{"compound": "hexagonal SbVS₄", "space_group": "P-6m2", "method": "PBE+D3(BJ)", "heat of formation [eV per atom]": -0.42}
{"compound": "rhombohedral Pt₂CsTe₃", "space_group": "R-3m", "method": "DFT-r2SCAN", "heat of formation [eV per atom]": -0.73}
{"compound": "ZrCu5", "space_group": "F-43m", "method": "DFT-PBEsol", "heat of formation [eV per atom]": -0.13}
{"compound": "NaBiHfTiO6", "space_group": "F-43m", "method": "MACE-MPA-0+D3(BJ) (machine-learned potential)", "heat of formation [eV per atom]": -2.65}
{"compound": "rhombohedral RuCdP₂", "space_group": "R3m", "method": "PET-MAD-S 1.6 (machine-learned potential)", "heat of formation [eV per atom]": -0.05}
{"compound": "FeBC", "space_group": "P-6m2", "method": "MACE-MPA-0 (machine-learned potential)", "heat of formation [eV per atom]": 0.23}
{"compound": "IrPtGe2", "space_group": "Pmc21", "method": "TPSS", "remark": "doubtful: it includes the strain energy of another functional's geometry", "heat of formation [eV per atom]": -0.43}
{"compound": "alpha-LiH₂N", "method": "MACE-MPA-0 (machine-learned potential)", "heat of formation [eV per atom]": -0.60, "expt.": "formation enthalpy = -179.5 kJ/mol (single crystal, 298 K)"}
{"compound": "monoclinic ordered InP₀.₅As₀.₂₅Sb₀.₂₅", "space_group": "Cm", "method": "DFT-PBE", "heat of formation [eV per atom]": -0.18}
{"compound": "RuNi", "space_group": "R-3m", "method": "revTPSS", "remark": "doubtful: it includes the strain energy of another functional's geometry", "heat of formation [eV per atom]": 0.18}
{"compound": "monoclinic ordered PtGe₀.₂₅Si₀.₇₅", "space_group": "Pm", "method": "SCAN", "remark": "doubtful: it includes the strain energy of another functional's geometry", "heat of formation [eV per atom]": -0.76}
{"compound": "hexagonal Hf₃Ge₃N₈", "space_group": "P-6", "method": "DFT (LDA)", "remark": "doubtful: it includes the strain energy of another functional's geometry", "heat of formation [eV per atom]": -0.98}
{"compound": "orthorhombic ordered Al₀.₅In₀.₅N", "space_group": "Pmma", "method": "DFT (LDA)", "remark": "doubtful: it includes the strain energy of another functional's geometry", "heat of formation [eV per atom]": -0.52}
{"compound": "monoclinic CrTi₈Ag₂O₁₉", "space_group": "C2/m", "method": "PBE+U", "heat of formation [eV per atom]": -3.01}
{"compound": "trigonal In₄Cu₇Ni", "space_group": "P-3m1", "method": "DFT-r2SCAN", "heat of formation [eV per atom]": 0.02}
{"compound": "tetragonal WTeO₆", "space_group": "P4/mmm", "method": "DFT-PBE", "remark": "doubtful: it includes the strain energy of another functional's geometry", "heat of formation [eV per atom]": -1.40}
{"compound": "trigonal Mo₂HfN₃", "space_group": "P-3m1", "method": "PET-OMAD-S (machine-learned potential)", "heat of formation [eV per atom]": -0.80}
{"compound": "orthorhombic Pb₂MgCa₂Sr", "space_group": "Pmn2₁", "method": "DFT-r2SCAN", "remark": "doubtful: it includes the strain energy of another functional's geometry", "heat of formation [eV per atom]": -0.52}
{"compound": "tetragonal AlInHgTe₄", "space_group": "I-4", "method": "PBE+D3", "remark": "doubtful: it includes the strain energy of another functional's geometry", "heat of formation [eV per atom]": -0.37}
{"compound": "orthorhombic AlNi₃Fe₃Sb", "space_group": "Amm2", "method": "SevenNet-l3i5 (machine-learned potential)", "heat of formation [eV per atom]": -0.18}
{"compound": "rhombohedral NiPt₃Te₄", "space_group": "R3m", "method": "DFT-PBE", "remark": "doubtful: it includes the strain energy of another functional's geometry", "heat of formation [eV per atom]": -0.20}
{"compound": "hexagonal ReWSe₂Te₂", "space_group": "P-6m2", "method": "rev-vdW-DF2", "heat of formation [eV per atom]": -0.13}
{"compound": "trigonal Sn₆O", "space_group": "P-31c", "method": "DFT-PBEsol", "heat of formation [eV per atom]": -0.22}
{"compound": "monoclinic V₂PAsS₆", "space_group": "Cm", "method": "DFT (LDA)", "remark": "doubtful: it includes the strain energy of another functional's geometry", "heat of formation [eV per atom]": -0.57}
{"compound": "monoclinic SnSrS₂", "space_group": "P2₁/c", "method": "DFT-r2SCAN", "heat of formation [eV per atom]": -1.51}
{"compound": "monoclinic Al₂GaGdO₆", "space_group": "Cm", "method": "DFT-r2SCAN", "remark": "doubtful: it includes the strain energy of another functional's geometry", "heat of formation [eV per atom]": -2.86}
{"compound": "tetragonal Ni₂Co₃Si₁₀", "space_group": "I4/mmm", "method": "WC", "remark": "doubtful: it includes the strain energy of another functional's geometry", "heat of formation [eV per atom]": -0.53}
{"compound": "rhombohedral MnLiO₂", "space_group": "R3m", "method": "r2SCAN+rVV10", "remark": "not the ground state; doubtful: it includes the strain energy of another functional's geometry", "heat of formation [eV per atom]": -2.10, "expt.": "MnLiO2 (Pmmn): formation enthalpy = -839.4 kJ/mol (powder, 300 K)"}
{"compound": "cubic PbZrO3", "space_group": "Pm-3m", "system": "started as Pm-3m", "method": "DFT (LDA)", "remark": "doubtful: it includes the strain energy of another functional's geometry", "heat of formation [eV per atom]": -2.73}
{"compound": "monoclinic NiAu₂PtSi₄", "space_group": "Pm", "method": "DFT (LDA)", "remark": "doubtful: it includes the strain energy of another functional's geometry", "heat of formation [eV per atom]": -0.23}
{"compound": "rhombohedral Mn₄WVCr₂", "space_group": "R-3m", "method": "DFT-r2SCAN", "remark": "doubtful: it includes the strain energy of another functional's geometry", "heat of formation [eV per atom]": 0.27}
{"compound": "trigonal ordered Cd₀.₅Zn₀.₅Te", "space_group": "P3m1", "method": "DFT (LDA)", "heat of formation [eV per atom]": -0.24}